Crystal; Space group; Method; Remark; Average volume per atom [Å3/atom]; measured
ZrSnS4 (zirconium tin sulfide); P2/m; LDA; -; 21.2; -
ordered Ge0.5Si0.5O2; I4_1md; r2SCAN; -; 8.5; -
Ga2AlP3; Imm2; PBE; -; 20.9; -
ordered Hf0.25Zr0.25Ti0.5O2; P2; PBEsol; -; 12.7; -
PbGeSi4; P3m1; CHGNet 0.3.0 (machine-learned potential); doubtful: it relaxed to a cell whose proportions differ from the given one's by over 8%; 24.0; -
Zr2HfGeO8; I-4; LDA; -; 10.5; -
monoclinic gallia; -; LDA; -; 10.3; volume = 10.44 Å³/atom (273 K, diffraction)
zirconium monosilicide; P6_3/mmc; PBEsol; -; 20.1; ZrSi (Cmcm): volume = 17.49 Å³/atom (diffraction)